First-principles data

compound	space group	case	method	remark	result	measured
MgBe2P2	P-3m1, #164	V_Be[0], pure-element reservoirs, 45-atom supercell	HSE06	doubtful: it includes the strain energy of another functional's geometry	defect formation enthalpy ΔH_f 2.63 eV	-
GeSi6C	Amm2, #38	Sb_Ge, 1-in-4 replacement	HSE06	doubtful: it includes the strain energy of another functional's geometry	substitutional energy 0.89 eV	-
V3Ir5	Amm2, #38	Ag_Ir (site 2 of 3), 1-in-20 replacement	PBEsol	-	electronic density of states near the Fermi level (within about 0.4 eV) 0.830 states/eV per atom	-
SrLa2SnO6	R3	Ce substituting for La (site 2 of 2), 1 in 8	PBEsol	-	total spin moment per cell 0.939 μB; largest local magnetic moment (spin contribution) 0.849 μB	-
Sc4RhZnGa2	R-3m, #166	V_Ga[0], pure-element reservoirs, 32-atom supercell	r2SCAN	-	defect formation enthalpy ΔH_f 1.91 eV	-
AlN	P42/mnm	-	PBEsol	-	average volume per atom 10.9 Å³/atom	AlN (P63mc): volume = 10.43 Å³/atom (diffraction)
InAlS2	Ima2	Sn substituting for Al, 1 in 8	HSE06	doubtful: it includes the strain energy of another functional's geometry	substitutional energy 3.25 eV	-
BaCu2S2	Pnma	(001) surface, 5.1 Å film	SevenNet-l3i5+D3(BJ) (machine-learned potential)	-	surface energy per unit area 0.78 J/m2	-